We ran DFT-PBEsol on molybdenum mononitride [P63/mmc] (+1.5% [0001] uniaxial strain) and found that its ρ(300 K) is 16 μΩ cm. We ran MS-PBEl on wurtzite-derived Zn2SbN3 [Cmc21] and found that its cell volume per atom is 13 Å³/atom. We ran DFT-PBEsol on Be3CdS2Se2 [R3m] and found that its elastic stiffness coefficient c13 is 41.31 GPa, its elastic stiffness coefficient c33 is 178.6 GPa, its elastic stiffness coefficient c44 is 31.27 GPa, its ν_VRH is 0.278, its polycrystalline P-wave velocity is 5.471 km/s and its transverse elastic wave velocity in the polycrystal is 3.034 km/s. When HfPtAl [P63/mmc] (constrained to the TiPtAl lattice) is calculated with r2SCAN+SOC, the N(E) within ~0.2 eV of EF is 0.445 states/eV per atom. We ran DFT-PBEsol on ReFe4 [I4/mmm] and found that its bulk modulus is 242 GPa. When Cu2SnS3 [Cc] (at 6 GPa) is calculated with HISS, the cell volume per atom is 19 Å³/atom. Experimentally, Cu2SnS3 (Cc) at ambient pressure has a volume of 20.06 Å³/atom (293 K, diffraction). When CSi5 [Cmc21] is calculated with DFT (r2SCAN), the theoretical density is 2.369 g cm⁻³, the mean NN distance is 2.079 Å, the a is 3.521 Å, the unit-cell parameter b is 10.03 Å, the unit-cell parameter c is 12.10 Å and the average distance from the C site to its 4 nearest neighbors is 2.001 Å. When PtPdNi4 [F-43m] is calculated with DFT-PBEsol, the cell volume per atom is 12 Å³/atom. When Rb2NaLiSe2 [P-4m2] is calculated with SevenNet-l3i5 (machine-learned potential), the ΔEf is -1.1 eV atom⁻¹. When CdZn3Sn2O8 [R-3m] is calculated with DFT-PBEsol (remark: doubtful: the gap is so narrow that the bands may be inverted), the me* is 0.16 m₀. We ran rVV10 on GeNb3C3Sn [Pmm2] (+1.5% biaxial strain parallel to (001)) and found that its cell volume per atom is 18 Å³/atom. When ordered Ge0.2Sn0.8S [R-3m] is calculated with MACE-MPA-0 (machine-learned potential) (remark: without LO-TO splitting), the highest-frequency Γ mode without LO–TO splitting is 237 cm^-1. We ran DFT (r2SCAN) on ordered AlSb0.75As0.25 [R-3m] (under an applied pressure of 6 GPa) (remark: without LO-TO splitting) and found that its highest-frequency Γ mode without LO–TO splitting is 314 cm^-1. When LiThNSe [R-3m] (strained +2.25% in shear between [11-20] and [1-100]) is calculated with hybrid DFT (HSE06) (remark: without LO-TO splitting), the highest-frequency Γ mode without LO–TO splitting is 579 cm^-1. When Rb4Li4TeSe3 [I4mm] is calculated with DFT-PBEsol, the polycrystalline P-wave velocity is 3.257 km/s, the transverse elastic wave velocity in the polycrystal is 1.883 km/s and the ΘD (elastic) is 206.9 K. When barium metasilicate [R-3m] (-4.5% [1-100] uniaxial strain) is calculated with DFT (r2SCAN), the lowest zone-center optical phonon frequency (negative if imaginary) is 101.3 cm^-1, the mean clamped-ion dielectric constant is 3.684 and the directionally averaged long-wavelength refractive index is 1.919. Experiment gives unstrained BaSiO3 (amorphous) a refractive index of 1.646 (at 589 nm).